Simulation summary

crystal; space group; method; remark; net spin moment [μB/atom]; experiment
Ru11AuO48; P1; r2SCAN+rVV10; the magnetic order is undecided; 0.08; -
ZrSm2S5; Pnma; r2SCAN+rVV10; 4f moments left out; 0.00; -
GaCo6Fe5; Immm; r²SCAN; -; 2.07; -
BeAg2SiS4; Pc; r²SCAN; -; 0.00; -
orthorhombic perovskite YLaO3; -; HSE; -; 0.00; -
ordered Cd0.2Zn0.8S; P3m1; HSE06+D3; -; 0.00; -
Pb8Ge7RuF48; P-1; PBE0; the magnetic order is undecided; 0.03; -
W3O8; Pbam; r2SCAN+U+rVV10; -; 0.00; -
Ni2Ca5Sb; I4/mcm; GGA-PBEsol; -; 0.00; -
MgSc2Th; P4/mmm; r²SCAN; -; 0.00; -
PdMgDy; P-62m; r²SCAN; 4f moments left out; 0.00; -
AlNi6V; P6_3/mmc; r²SCAN; -; 0.00; -
ordered BeSiAs0.5P1.5; C2; HSEsol; -; 0.00; -
Zr3CTe; Cmcm; r2SCAN+rVV10; -; 0.00; -
W15Sc16AgN48; P1; r²SCAN; the magnetic order is undecided; 0.01; -
ScPrGe; I4/mmm; r²SCAN; 4f moments left out; 0.33; saturation moment per atom 0.7833 μB (polycrystal, 2 K, magnetization)
Heusler SnFeCo2; -; r²SCAN; -; 1.50; SnFeCo2 (Fm-3m): saturation moment per atom 1.295 μB (film, 5 K, magnetometry)
CoFe4; I4/m; r²SCAN; -; 2.49; -
Ti2IrGa3; P63/mmc; r²SCAN; -; 0.00; -
Fe2Ge3; R-3c; r²SCAN; -; 0.00; -
CdCs2S2; Ibam; r2SCAN+rVV10; -; 0.00; -
Tl2MoOF5; I4mm; HSE06+D3; the magnetic order is undecided; 0.11; -
Al16Pd7Ti6; Fm-3m; r2SCAN+rVV10; -; 0.00; -
Cd4ThBa; P6/mmm; r²SCAN; -; 0.00; -
Os3Pa; Pm-3m; r2SCAN+rVV10; -; 0.00; -
CaMnO3; Pnma; HSE; -; 0.00; -
Bi8Al15OsAs8; C2; r2SCAN+rVV10; the magnetic order is undecided; 0.03; -
Pb8Ge7VF48; P-1; PBE0; the magnetic order is undecided; 0.02; -
IrPb2O6; P4_2/mnm; r²SCAN; the magnetic order is undecided; 0.12; -
ZnIr2Dy2; Immm; r²SCAN; 4f moments left out; 0.00; -
TiTl2O3; Pnma; r2SCAN+rVV10; -; 0.00; -
Ca4LuO(BO3)3; Cm; r²SCAN; -; 0.00; -